| Formula | Symmetry | System | experiment | Method | Result |
|---|---|---|---|---|---|
| Ag₂CuAu₉ | Cmmm | - | - | DFT (r2SCAN) | lattice parameter c 8.245 Å; density 16.68 g/cm^3; mean NN distance 2.835 Å; shortest Cu–neighbor distance in the first coordination shell 2.803 Å |
| InBN2 | R3m | - | - | AM05 | theoretical VBM–CBM gap 1.00 eV |
| manganese disulphide | P-3m1 | - | - | PBEsol+DMFT | largest long-lived d-shell local moment in the paramagnetic state 2.815 μ_B; largest equal-time local magnetic moment of any d shell 3.109 μ_B |
| A15 Ta3Au | Pm-3n | +1.2% uniaxial strain along [110] | unstrained Ta3Au (Pm-3n): volume = 17.78 Å³/atom (diffraction) | CHGNet 0.3.0 (machine-learned potential) | atomic volume 18.1 Å³ per atom |